{"compound": "RbKCd₂As₂", "space_group": "P3̄m1", "method": "PET-OMat-S (machine-learned potential)", "volume [Å³ per atom]": 33}
{"compound": "CaLaAgTe₃", "space_group": "P2₁/m", "method": "DFT-PBEsol", "volume [Å³ per atom]": 30}
{"compound": "LT-HfMo₂O₈", "method": "DFT (r2SCAN)", "volume [Å³ per atom]": 18}
{"compound": "Sr3Cu2Ga7", "space_group": "C2/m", "method": "r2SCAN+rVV10", "volume [Å³ per atom]": 20}
{"compound": "Cd₄As₃P₅", "space_group": "P1", "method": "hybrid DFT (HSE06)", "volume [Å³ per atom]": 25}
{"compound": "Ti₂RuRh", "space_group": "Fm3̄m", "method": "DFT-PBEsol", "volume [Å³ per atom]": 14}
{"compound": "Th2N2Se", "space_group": "P-3m1", "method": "MACE-MPA-0 (machine-learned potential)", "volume [Å³ per atom]": 21}
{"compound": "MnVSb₂O₈", "space_group": "Cmmm", "method": "DFT (r2SCAN)", "volume [Å³ per atom]": 11}
{"compound": "LaRhPdSbAs", "space_group": "P4/nmm", "method": "SevenNet-0 (machine-learned potential)", "volume [Å³ per atom]": 21}
{"compound": "ScTiHf₂Pd₁₂", "space_group": "I4/mmm", "method": "mBEEF", "volume [Å³ per atom]": 15}
{"compound": "Cs₃Rb₂CuBiSb", "space_group": "R3m", "method": "hybrid DFT (HSE06)", "volume [Å³ per atom]": 44}
{"compound": "Zr₃Fe₂Cu", "space_group": "P4/mmm", "method": "EAM (force field)", "volume [Å³ per atom]": 16}
{"compound": "ScInTe3", "space_group": "Cmc21", "method": "r2SCAN+rVV10", "volume [Å³ per atom]": 33}
{"compound": "Y2HfC3", "space_group": "C2/m", "method": "PET-MAD-S 1.6 (machine-learned potential)", "volume [Å³ per atom]": 15}
{"compound": "YRh₂Sn", "space_group": "P6₃/mmc", "method": "DFT-PBEsol", "volume [Å³ per atom]": 19}
{"compound": "NaNiO₂", "space_group": "Pmmn", "method": "DFT-PBEsol", "volume [Å³ per atom]": 10, "expt.": "NaNiO2 (C2/m): volume = 9.98 Å³/atom (diffraction)"}